Computed values

## MoHf3N3 (R3m), at p = 6 GPa
PBEsol+DMFT results
largest lasting moment of a d shell in the paramagnet: 0.267 μB
largest instantaneous moment of a d shell: 1.724 μB
mass enhancement of the quasiparticles: 1.114

## Fe2IrZn (Cmmm), spins parallel
HSE06 hybrid DFT results
calculated band gap: 0.00 eV

## wurtzite cadmium sulfide, +1% uniaxial strain parallel to [1-100]
PET-OMAD-S (machine-learned potential) results
volume: 24.8 Å³ per atom
experiment: unstrained CdS (P63mc): volume = 25.12 Å³/atom (diffraction)

## CClN (I4mm), at p = 1.5 GPa
r2SCAN meta-GGA results
remark: doubtful
hole mass (harmonic mean over directions): 1.414 m_e